* CuAu-ordered In0.5Ga0.5P (space group P-4m2), +3% biaxial strain in the (001) plane: GFN1-xTB (tight binding) strain energy Es 12.03 meV/atom, mean in-plane stress σ∥ (positive = tensile) 2.591 GPa
* barium tin sulfide (BaSnS2) (space group P21/c): LDA shortest S–neighbor distance in the first coordination shell 2.508 Å, first-shell S bond distance (max.) 2.604 Å
* ordered Na0.5Li0.5NbO3 (space group R3), +2% uniaxial strain along [0001]: PBEsol lattice parameter a 5.309 Å, c lattice constant 14.07 Å, density 4.520 g/cm^3, average nearest-neighbor distance ⟨dNN⟩ 1.954 Å, shortest O–neighbor distance in the first coordination shell 1.881 Å, first-shell O bond distance (max.) 2.297 Å
* ordered ZnS0.625Se0.375 (space group P3m1), +2% uniaxial strain along [1-100]: PBEsol average volume per atom 20.6 A^3/atom
* Ti3TaNb4Ru8 intermetallic (space group P4mm), at 8 GPa: PET-OMat-S (machine-learned potential) average volume per atom 15.0 A^3/atom
* ZnSiSb2 (space group I-42d): PBE density 4.928 g/cm^3, average nearest-neighbor distance ⟨dNN⟩ 2.633 Å, lattice parameter a 6.132 Å, c lattice constant 12.08 Å, mean Si-site bond distance (CN = 4) 2.624 Å
* bismuth arsenide (Bi7As3) (space group Cm), -1% biaxial strain in the (010) plane: PBE average volume per atom 32.1 A^3/atom
* ordered W0.5Mo0.5S2 (space group P-6m2): GW (G0W0 from LDA) calculated energy gap 1.35 eV; vs lab value: W0.5Mo0.5S2 (alloy, P63/mmc): band gap = 1.4 eV (photoluminescence at ambient conditions)
* rubidium yttrium sulfide (RbYS2) (space group R-3m), +2% biaxial strain in the (11-20) plane, other dimensions held: PET-OMAD-S (machine-learned potential) strain energy Es 6.672 meV/atom, mean in-plane stress σ∥ (positive = tensile) 1.963 GPa
* selenium disulphide (SeS2) (space group C2), at 1 GPa: PBE+D3(BJ) first-shell Se bond distance (max.) 2.428 Å, (V − V0)/V0 -6.138 %
* Cu2TlSe2O10 (space group C2/m): HSE06 net spin moment 0.07 μ_B/atom
* LaRhGa3 intermetallic (space group I4mm): r2SCAN average volume per atom 19.8 A^3/atom
* vanadium(IV) carbide (VC) (space group Fm-3m), on the lattice of TaC: LDA DOS near EF (about ±0.2 eV) 0.801 states/eV per atom, mean carrier speed at the Fermi energy 3.558 10⁵ m/s, highest spin magnetic moment among all atomic sites 0.000 Bohr magnetons
* H2CdO2 (space group P-3m1): PBEsol+D3(BJ) calculated direct gap Eg,dir 1.906 eV
* ordered In0.125Ga0.125Al0.75N (space group Pm), +2.4% uniaxial strain along [010]: PET-MAD-S 1.6 (machine-learned potential) average volume per atom 11.3 A^3/atom
* Si3Ge2Sn (space group P3m1), +1.5% uniaxial strain along [1-100]: PBEsol average volume per atom 23.3 A^3/atom
* lithium magnesium zirconium oxide (Li2MgZrO4) (space group I-4m2), +0.8% uniaxial strain along [001]: rigid-ion Morse (force field) average volume per atom 10.0 A^3/atom
* neodymium cobalt boride (Nd5Co21B4) (space group P6/mmm): PBE lattice parameter a 5.085 Å, c lattice constant 17.56 Å; vs lab value: a = 5.099, c = 17.652 Å (diffraction)
* magnesium lanthanum titanium oxide (MgLaTiO4) (space group I4mm): PBEsol average volume per atom 12.1 A^3/atom
* TaW3S2Se6 (space group Pm), -1.5% uniaxial strain along [001]: LDA average volume per atom 18.9 A^3/atom
* Ge4N4OS (space group Cm), -2% biaxial strain in the (001) plane: HSE06@PBE calculated energy gap 4.23 eV
* SnSi5C6 (space group P31m): r2SCAN average volume per atom 11.1 A^3/atom
* calcium lanthanum titanium oxide (CaLa2TiO6) (space group P21/c), -1.5% uniaxial strain along [010]: LDA calculated direct gap Eg,dir 3.389 eV
* ordered Cd0.5Hg0.5S0.5Te0.5 (space group Pmm2): PBE E_f -0.34 eV/atom